CdMg2Bi2 in P-3m1 / GGA-PBEsol / mean atomic volume 28 Å^3/atom
gallium antimonide / GGA-PBEsol / mean atomic volume 28 Å^3/atom
rock salt strontium selenide in Fm3̄m, under biaxial strain of -3% in the (001) plane / r²SCAN / mean atomic volume 29 Å^3/atom; vs experimental value: unstrained SrSe (Fm-3m): volume = 30.23 Å³/atom (diffraction)
C15 HfZn₂ in Fd3̄m / GGA-PBEsol / mean atomic volume 16 Å^3/atom; vs experimental value: volume = 16.34 Å³/atom (diffraction)
rock salt lithium bromide in Fm3̄m / r²SCAN / mean atomic volume 20 Å^3/atom; vs experimental value: volume = 20.81 Å³/atom (diffraction)
chalcopyrite copper gallium telluride in I4̄2d / PET-OMAD-S (machine-learned potential) / mean atomic volume 27 Å^3/atom
LaCd in R-3m / GGA-PBEsol / mean atomic volume 29 Å^3/atom; vs experimental value: LaCd (Pm-3m): volume = 29.66 Å³/atom (diffraction)
fluorite-type PtGa₂ in Fm3̄m / GGA-PBEsol / mean atomic volume 17 Å^3/atom; vs experimental value: volume = 17.21 Å³/atom (diffraction)
cubic perovskite cesium cadmium fluoride in Pm3̄m / GGA-PBEsol / mean atomic volume 18 Å^3/atom
Ta2PtAl5 in P4/mmm / EAM (force field) (remark: doubtful: it relaxed to a cell whose proportions differ from the given one's by over 8%) / mean atomic volume 17 Å^3/atom
delafossite CuRhO₂ in R3̄m / PET-OMAD-S (machine-learned potential) / mean atomic volume 12 Å^3/atom; vs experimental value: volume = 11.71 Å³/atom (diffraction)
Li₂CuGe in F4̄3m / LDA / mean atomic volume 12 Å^3/atom
WMoN2 in Pmm2 / GGA-PBEsol / mean atomic volume 10 Å^3/atom
hexagonal tantalum diboride / GGA-PBEsol / mean atomic volume 9 Å^3/atom; vs experimental value: volume = 8.98 Å³/atom (diffraction)
WNbC₂ in P6̄m2 / GGA-PBEsol / mean atomic volume 11 Å^3/atom
α-lithium gallate / GGA-PBEsol / mean atomic volume 9 Å^3/atom; vs experimental value: LiGaO2 (Pna21): volume = 10.75 Å³/atom (diffraction)
rock salt barium selenide / GGA-PBE / mean atomic volume 38 Å^3/atom; vs experimental value: volume = 35.94 Å³/atom (diffraction)
Ta₂MoN₃ in P6̄ / MACE-MPA-0 (machine-learned potential) / mean atomic volume 11 Å^3/atom
AgAl₃ in I4/mmm / r²SCAN / mean atomic volume 16 Å^3/atom
cubic CsSrCl3 in Pm-3m / PBEsol+D3 / mean atomic volume 35 Å^3/atom
zinc selenide, under 1 GPa / PET-OMat-S (machine-learned potential) / mean atomic volume 23 Å^3/atom; vs experimental value: ZnSe (F-43m) at ambient pressure: volume = 22.55 Å³/atom (diffraction)
cubic lithium sulfide, under 6 GPa / PBE+D2 / mean atomic volume 14 Å^3/atom; vs experimental value: Li2S (Fm-3m) at ambient pressure: volume = 15.62 Å³/atom (diffraction)
CaMg₂As₂ in P3̄m1, under 4 GPa / GGA-PBEsol / mean atomic volume 21 Å^3/atom; vs experimental value: CaMg2As2 (P-3m1) at ambient pressure: volume = 23.26 Å³/atom (diffraction)
SnSi₅ in I4̄m2, under biaxial strain of -1.5% in the (001) plane / GGA-PBEsol / mean atomic volume 22 Å^3/atom